Simulation summary

Compound; Space group; Case; Functional; Remark; Result; lab value
cubic Fe; Im-3m; ↑↓↑↓ spin stacking of (001) planes; RPBE; -; net moment 0.00 μB per atom; Fe (bcc, Im-3m): saturation moment per atom 2.2 μB
monoclinic In5AlN6; Cm; -; PBE0; -; computed smallest direct gap 1.628 eV; -
B2 CsBr; -; -; LDA; -; computed smallest direct gap 4.036 eV; band gap 7.3 eV (CsCl type, mostly low-temperature values)
monoclinic Ga2Al3As5; C2; -; GGA-PBEsol; -; static permittivity 13.0; -
orthorhombic Ca2Nb2O7; Cmc2_1; -; HSE06@PBE; -; computed band gap 4.89 eV; Ca2Nb2O7 (phase not stated): band gap 4.3 eV (powder)
InSbSe2Te; -; ultrathin sheet, constrained to the BiSbSe2Te lattice; GGA-PBEsol; doubtful; electron affinity 4.82 eV; -
orthorhombic Ag2NiSn; Pmmn; 10 GPa; GGA-PBEsol; -; "longest distance from Ni to its first shell of neighbours 2.868 Å; change in volume -6.548 %"; -
monoclinic In5GaAl2N8; Cm; (001)-plane biaxial strain: -2.4%; HSE06@PBE; -; computed band gap 1.59 eV; -
BiSbS3; -; sheet; r²SCAN; doubtful; ionization potential 6.34 eV; -
WS2; -; ultrathin sheet; GGA-PBE; -; ionization potential 5.57 eV; -
orthorhombic B3NP2; Imm2; (100)-plane biaxial strain: +2%; GGA-PBEsol; -; volume 9.9 Å³ per atom; -
NaLaRu2O6; P4/mmm; -; GGA-PBE; -; net moment 0.10 μB per atom; -
wurtzite AlN; P63mc; on the lattice of GaN; HSE06+D3(BJ)-ATM; -; computed band gap 4.51 eV; unstrained AlN (wurtzite, P63mc): band gap 6.2 eV (300 K, direct)
AuAlCr4S8; F-43m; spins alternating (001) planes; GGA-PBE; -; volume 18.2 Å³ per atom; -
orthorhombic CoPdF4; Cmmm; -; SevenNet-0 (machine-learned potential); -; "shear modulus (Hill average) 18.49 GPa; Young's modulus (Hill average) 52.18 GPa"; -
ZrSnS4; -; ultrathin sheet; HSE06; -; computed band gap 1.14 eV; -
monoclinic Hf2TiTaO8; P2; -; r²SCAN; doubtful: so small a gap may close between the k-points; computed band gap 0.08 eV; -
tetragonal Fe2PtPd; P4/mmm; -; LDA; -; "density of states within about 0.2 eV of the Fermi level 0.685 states/eV per atom; mean Fermi velocity 4.525 10⁵ m/s; spin polarisation near the Fermi level -53.41 %; largest spin moment on one atom 2.901 μB"; -
monoclinic InGaNSb; Pm; -; PET-OMAD-S (machine-learned potential); -; "shear modulus (Hill average) 13.93 GPa; Young's modulus (Hill average) 37.47 GPa"; -
TaTiSi2; Pmmm; -; GGA-PBEsol; -; "density of states within about 0.2 eV of the Fermi level 0.558 states/eV per atom; mean Fermi velocity 4.952 10⁵ m/s"; -
orthorhombic KYPt2Bi2; Pmm2; -; GGA-PBE; -; "density 9.871 g/cm³; mean distance to the nearest neighbour 2.889 Å; lattice constant a 3.698 Å; lattice constant b 4.956 Å; lattice constant c 8.594 Å; mean distance from the Bi site to its first shell of neighbours 2.752 Å"; -
orthorhombic Sr2GaAl2Ge; Pmm2; (100)-plane biaxial strain: +0.75%; PW91; -; computed band gap 0.00 eV; -
K2Ge2PSb; P3m1; -; PET-MAD-S 1.6 (machine-learned potential); -; energy of formation -0.34 eV per atom; -
trigonal TiSnS4; P3m1; -; PET-OMat-S+D3(BJ) (machine-learned potential); -; volume 20.7 Å³ per atom; -